Calculated properties

Task: estimate the r²SCAN result for a sheet of BiSb$_{5}$Se$_{2}$Te$_{7}$ (remark: doubtful).
Answer: ionisation energy 5.31 eV

Task: estimate the PW91 result for Al$_{5}$CoW$_{2}$ (P4/mmm).
Answer: magnetic moment per atom 0.20 μ_B/atom

Task: estimate the PBEsol result for PbCdSe$_{2}$ (R$\bar{3}$m).
Answer: ΔH$_{f}$ -0.50 eV per atom

Q: What does PBE give for ZnMg$_{3}$S$_{2}$Se$_{2}$ (I4/mmm) (+0.75% [100] uniaxial strain) (remark: doubtful: the gap is so narrow that the bands may be inverted)?
A: The harmonic mean of the directional hole effective masses is 0.412 m₀.

Task: estimate the PBEsol result for SnNbO$_{4}$ (Cmmm) (pressure: 6 GPa).
Answer: maximum first-shell bond length around niobium 2.057 Å and ΔV/V$_{0}$ -2.869 %

Task: estimate the PBEsol result for Li3PS4 (I-42m) (+1% uniaxial strain along [110]).
Answer: lowest Γ-point phonon frequency excluding acoustic modes (imaginary reported as negative) 90.78 cm⁻¹

Task: estimate the revPBE+D3(BJ) result for GeSiO$_{4}$ (P321) (+2% [0001] uniaxial strain).
Answer: ΔE vs. the undeformed cell 3.687 meV per atom and uniaxial tensile stress (negative in compression) 3.521 GPa

Task: estimate the PET-OMat-S (machine-learned potential) result for NiPtCoFe$_{3}$ (P3m1) ((0001)-plane biaxial strain: -0.75%).
Answer: volume per atom 12.1 Å3/atom

Experiment gives TiO2 (anatase, I41/amd) a smallest direct gap of 3.5 eV.
Task: estimate the PBEsol+U result for TiO2 (P42/nmc).
Answer: theoretical lowest direct bandgap 2.607 eV

Task: estimate the MACE-MPA-0 (machine-learned potential) result for MoTiCrN$_{3}$ (P3m1).
Answer: ΔH$_{f}$ -0.82 eV per atom

Task: estimate the r²SCAN result for WC-type WN ((0001) plane strained biaxially by +1.6%, remaining dimensions unchanged).
Answer: D(E) averaged from about 0.2 eV below to about 0.2 eV above E$_{F}$ 0.517 states/eV per atom and mean Fermi speed 6.916 10⁵ m/s

Task: estimate the vdW-DF-C09 result for GaHgSeTe (P4/mmm).
Answer: D(E) averaged from about 0.2 eV below to about 0.2 eV above E$_{F}$ 0.386 states/eV per atom and mean Fermi speed 7.951 10⁵ m/s

Q: What does r2SCAN+rVV10 give for WReS₂Te₂ (P6̄m2, hexagonal) (in the unit cell of VReS₂Te₂)?
A: The D(E) averaged from about 0.2 eV below to about 0.2 eV above E$_{F}$ is 0.451 states/eV per atom.

Q: What does MACE-MPA-0+D3(BJ) (machine-learned potential) give for Hf$_{3}$Si$_{3}$N$_{8}$ (R3) (remark: without LO-TO splitting)?
A: The ω$_{max}$(Γ) is 805 cm⁻¹.

Task: estimate the PET-OMat-S (machine-learned potential) result for Sc2In2YN5 (R3m).
Answer: volume per atom 12.8 Å3/atom

Task: estimate the SevenNet-l3i5 (machine-learned potential) result for ReW$_{2}$ (Fmmm) ((001)-plane biaxial strain: -1%).
Answer: volume per atom 15.7 Å3/atom

Q: What does PBE give for In$_{8}$As$_{5}$Sb$_{3}$ (Pm)?
A: The shortest center-to-vertex distance in the In coordination polyhedron is 2.663 Å and the maximum first-shell bond length around indium is 2.878 Å.

Task: estimate the vdW-DF-C09 result for Al$_{5}$GaAs$_{6}$ (Pmm2).
Answer: theoretical lowest direct bandgap 1.471 eV

Task: estimate the PBE result for a sheet of CoCl$_{2}$ (uniaxial strain of +2% parallel to the shortest primitive vector).
Answer: avg. NN distance r$_{NN}$ 2.427 Å, thickness t measured between outermost atomic centres 2.637 Å, shortest center-to-vertex distance in the Cl coordination polyhedron 2.427 Å, maximum first-shell bond length around chlorine 2.457 Å and in-plane lateral strain -0.874 %

Task: estimate the PBEsol result for Mo$_{3}$WN$_{4}$ (P$\bar{6}$m2).
Answer: D(E) averaged from about 0.4 eV below to about 0.4 eV above E$_{F}$ 0.388 states/eV per atom

Experiment gives WS2 (R3m) a volume of 17.74 Å³/atom (diffraction).
Q: What does GFN1-xTB (tight binding) give for 3R-WS$_{2}$ (R3m)?
A: The volume per atom is 16.9 Å3/atom.

Task: estimate the MACE-MPA-0 (machine-learned potential) result for HfRb$_{4}$Se$_{4}$ (P$\bar{4}$3m).
Answer: shear modulus (VRH average) 8.87 GPa, isotropic Young's modulus in the Voigt–Reuss–Hill (VRH) scheme 22.28 GPa, elastic stiffness c11 29.13 GPa, elastic stiffness c12 8.19 GPa and elastic stiffness c44 7.94 GPa

Measurements on CaH2 (Pnma) find a formation enthalpy of -181.5 kJ/mol (single crystal, 298 K).
Task: estimate the PBE result for cotunnite-type CaH2 (Pnma).
Answer: ΔH$_{f}$ -0.56 eV per atom

Q: What does PBEsol give for CoFe$_{2}$Mn$_{2}$ (Cm)?
A: The unit cell dimension a is 8.067 Å, the cell parameter along the b axis is 2.415 Å, the unit-cell edge length c is 5.955 Å, the crystallographic density D$_{x}$ is 9.192 g/cm^3, the avg. NN distance r$_{NN}$ is 2.413 Å and the β (conventional cell) is 119.1 deg.

Q: What does PBE give for Ti (Im$\bar{3}$m)?
A: The D(E) averaged from about 0.2 eV below to about 0.2 eV above E$_{F}$ is 2.315 states/eV per atom and the mean Fermi speed is 2.984 10⁵ m/s.

Q: What does HSE06 give for a sheet of MgZnCl4?
A: The theoretical lowest direct bandgap is 5.970 eV.

Q: What does RPBE give for CoFe$_{4}$Mn$_{3}$ (C2/m) (remark: doubtful)?
A: The magnetic moment per atom is 1.70 μ_B/atom.

Q: What does r²SCAN give for MoZn$_{3}$N$_{4}$ (Pmc2$_{1}$)?
A: The theoretical bandgap energy is 0.71 eV.

Task: estimate the WC result for Fe3Au (Pm-3m).
Answer: ΔH$_{f}$ 0.17 eV per atom

Q: What does PBEsol give for Zn$_{4}$OSe$_{3}$ (R3m)?
A: The volume per atom is 19.6 Å3/atom.

Task: estimate the PBE result for Sn2Si3C2Ge3 (R3m).
Answer: volume per atom 20.0 Å3/atom

Q: What does PBEsol+D3(BJ)-ATM give for TiSi3O8 (P-4m2) (+2% uniaxial strain along [001])?
A: The conduction-band effective mass is 3.35 m₀.